First-principles data

Sr2SnTiO6 (space group Pmm2) by PBE → volume 13 A^3/atom
ordered Hf0.5Zr0.5O2 (space group P-4m2, #115) by optB86b-vdW → volume 11 A^3/atom
Sc3LuLa4O12 (space group P-1, #2), [001] axis strained uniaxially by -1% by PET-MAD-S 1.6 (machine-learned potential) → volume 13 A^3/atom
Sn3S2Se (space group P-3m1) by PBEsol → volume 24 A^3/atom
VZrSi2 (space group Immm, #71) by PET-MAD-S 1.6 (machine-learned potential) → volume 16 A^3/atom
In2Sc2YN5 (space group R3m, #160) by PET-OMat-S (machine-learned potential) → volume 13 A^3/atom
GeTiO4 (space group Cmmm, #65) by PET-OMat-S (machine-learned potential) → volume 10 A^3/atom
MoNbN2 (space group P-3m1, #164) by PET-OMAD-S (machine-learned potential) → volume 10 A^3/atom
Al2InAs3 (space group P3m1, #156) by MACE-MPA-0 (machine-learned potential) → volume 25 A^3/atom
Ge2STe (space group R-3m) by MACE-MPA-0 (machine-learned potential) → volume 23 A^3/atom
Sc2Ba3O6 (space group I4/mmm, #139) by PBEsol → volume 16 A^3/atom
NbTa2Si6 (space group C222, #21), (001) biaxial strain, ε = -3% by PBEsol → volume 14 A^3/atom
GaTlSe2 (space group I222, #23) by PBE → volume 27 A^3/atom [observed: GaTlSe2 (I4/mcm): volume 26.01 Å³/atom (diffraction)]
Se (space group P3121, #152), (0001) biaxial strain, ε = -0.75% by revPBE+D3(BJ) → volume 24 A^3/atom [observed: unstrained Se (P3221): volume 27.10 Å³/atom (diffraction)]
CsGaOSe (space group Pmm2) by PBEsol → volume 25 A^3/atom
AlGa2PAs2 (space group Imm2, #44) by PET-OMat-S (machine-learned potential) → volume 23 A^3/atom
ordered Sn0.125Si0.875 (space group Amm2, #38), (001) biaxial strain, ε = +1% by PBEsol → volume 22 A^3/atom
ScGaN2 (space group P4/mmm) by PBE → volume 11 A^3/atom
Sc2H3P3O9 (space group P63/m, #176) by CHGNet 0.3.0+D3(BJ) (machine-learned potential) → volume 13 A^3/atom [observed: volume 13.52 Å³/atom (293 K, diffraction)]
ordered Ge0.25Si0.75O2 (space group P3, #143) by PBEsol → volume 16 A^3/atom
Ru (space group Fm-3m) by r2SCAN+rVV10 → volume 14 A^3/atom [observed: Ru (P63/mmc): volume 13.57 Å³/atom (diffraction)]
PbGe5 (space group P21, #4), (001) biaxial strain, ε = +1% by PBEsol → volume 23 A^3/atom
AlGaO3 (space group R-3, #148) by PET-MAD-S 1.6 (machine-learned potential) → volume 9 A^3/atom
ZrS (space group P4/nmm) by GFN1-xTB (tight binding) → volume 20 A^3/atom [observed: volume 19.88 Å³/atom (diffraction)]